DFT results

| Formula | Space group | System | Theory | Remark | Result | lab value |
|---|---|---|---|---|---|---|
| NbSi5C6 | P3m1, No. 156 | - | RPBE | - | density of states within about 0.4 eV of the Fermi energy 0.199 states/eV per atom | - |
| Al5InN6 | P-3m1, No. 164 | +1.8% shear strain between [1-100] and [0001] | r2SCANh | - | theoretical VBM–CBM gap 4.50 eV | - |
| ZrC | Fm-3m, No. 225 | on the lattice of TaC | PBEsol | - | mean distance to the closest neighbouring atom 2.220 Å; mean distance d_avg of the 6 nearest atoms from the Zr site 2.220 Å | - |
| Li2Ba2Mg2O5 | P-3m1 | - | MACE-MPA-0 (machine-learned potential) | - | average volume per atom 13.4 Å3/atom | - |
| Mo4SSe5Te2 | Pm, No. 6 | - | MACE-MPA-0 (machine-learned potential) | doubtful: it includes the strain energy of another functional's geometry | heat of formation -0.55 eV/atom | - |
| Sc5AlN6 | C2/m, No. 12 | +0.8% biaxial strain in the (001) plane | LDA | doubtful: the gap is so narrow that the bands may be crossed or inverted | theoretical direct gap E_g,dir 0.569 eV | - |
| ordered Sc0.8Ga0.2N | C2/m, No. 12 | - | PBE | - | hole effective mass (harmonic mean over directions) 0.438 m0 | - |
| Cd2B2O5 | P-1, No. 2 | +1.5% biaxial strain in the (010) plane | PBE+D3 | - | CBM effective mass 0.43 m0 | - |
| InGa2N2As | Cm | - | PET-MAD-S 1.6 (machine-learned potential) | without LO-TO splitting | highest phonon wavenumber at q = 0 (without LO–TO splitting) 599 cm-1 | - |
| K2PbF6 | Fm-3m, No. 225 | - | PBE | - | average volume per atom 19.4 Å3/atom | - |
| Ga3AlO6 | Cm | - | PBEsol | - | average volume per atom 10.3 Å3/atom | - |
| PbBi2RuO6 | Pmm2, No. 25 | at 8 GPa | r²SCAN | - | average volume per atom 14.5 Å3/atom | - |
| cubic PbZrO3 | Pm-3m, No. 221 | - | PW91 | - | average volume per atom 14.5 Å3/atom | PbZrO3 (Pbam): volume = 14.25 Å³/atom (300 K, diffraction) |
| NaZnAs | P4/nmm, No. 129 | +2.25% biaxial strain in the (001) plane | PBEsol | - | out-of-plane strain normal to (001) -1.477 % | - |
| Ga2AlAs3 | Cm, No. 8 | -1% uniaxial strain along [100] | PBE | - | CBM effective mass 0.04 m0 | - |
| Pb2Se2VO8Cl | P21 | at 6 GPa | LDA | - | average volume per atom 13.6 Å3/atom | Pb2Se2VO8Cl (P21) at ambient pressure: volume = 15.75 Å³/atom (293 K, diffraction) |